Simulation summary

1. potassium disulfate (space group P1, no. 1): DFT-PBE computed band gap E_g 5.09 eV
2. orthorhombic sodium tantalum oxide (space group Pnma, no. 62): DFT-HSE06 computed band gap E_g 4.17 eV [experiment: band gap 4.0 eV (orthorhombic perovskite)]
3. CdTa2O6 (space group P42/mnm): DFT-r2SCAN computed band gap E_g 3.24 eV
4. Li2Ga2Te3 (space group C2/m, no. 12): DFT-HSE06 computed band gap E_g 1.46 eV
5. TaMn2 (space group P63/mmc, no. 194), spin polarisation off: DFT-r2SCAN computed band gap E_g 0.00 eV
6. LuIr3 (space group R-3m, no. 166): DFT-PBE computed band gap E_g 0.00 eV [experiment: LuIr3 (phase not stated): band gap 0 eV (a metal, no gap)]
7. BiInSe3 (space group R3m, no. 160): DFT-HSE06 computed band gap E_g 1.06 eV [experiment: BiInSe3 (alloy, R-3m): band gap 0.85 eV (film, optical)]
8. cubic BaTiO3 (space group Pm-3m): DFT-HSE06 computed band gap E_g 3.26 eV [experiment: band gap 3.41 eV (thermal gap from high-temperature equilibrium conductivity (above 600 C), conductivity minimum vs PO2)]
9. Fe4Co2B3 (space group I4/mcm, no. 140): DFT-r2SCAN computed band gap E_g 0.00 eV
10. CeIr4Be4 (space group P42/nmc, no. 137): DFT-r2SCAN computed band gap E_g 0.00 eV
11. calcium carbonate (space group R32, no. 155): DFT-r2SCAN computed band gap E_g 5.76 eV
12. LaIrP (space group I41md, no. 109): DFT-r2SCAN computed band gap E_g 0.00 eV [experiment: band gap 0 eV (a metal, no gap)]